Simulation summary

Crystal  Symmetry  Case  Theory  Remark  Result  observed
NiPS<sub>3</sub>  C2/m  -  rev-vdW-DF2  -  hole mass (harmonic mean over directions) 0.760 m_e; largest spin moment on one atom 1.037 μB  ordered moment 1.05 μB (monoclinic layered honeycomb, for Ni, quoted from earlier experiment)
ordered Mg<sub>0.5</sub>Zn<sub>0.5</sub>O  R3m  under biaxial strain of -1.2% in the (0001) plane  PBEsol+D3(BJ)  doubtful  hole mass (harmonic mean over directions) 0.738 m_e  -